Calculated properties

ordered Sb2Te1.5Se1.5 (Cm, #8), (010) surface plane by r2SCAN+rVV10 (remark: perhaps lowered by a distortion) → γ_surf 0.4 J m-2
BaZnO2 (P3121) by r²SCAN → K_0 93 GPa
Na4TeO5 (P-1, #2) by r²SCAN → modulus of rigidity 45 GPa, Young's modulus E 110 GPa
Y4TiSi2O9F6 (Cmcm) by r2SCAN+rVV10 → modulus of rigidity 62 GPa, Young's modulus E 161 GPa
TiW (Cmmm, #65) by r²SCAN → modulus of rigidity 55 GPa, Young's modulus E 151 GPa
NiPdSi (P-62m, #189) by PBEsol → E_form -0.7 eV/atom
2H-CuAlO2 by r2SCAN+rVV10 → K_0 192 GPa; vs experiment: CuAlO2 (R-3m): bulk modulus = 200 GPa (high-pressure X-ray diffraction)
Sr4Ca11ZnO16 (I4/mmm) by r2SCAN0 → V/N 14 Å3/atom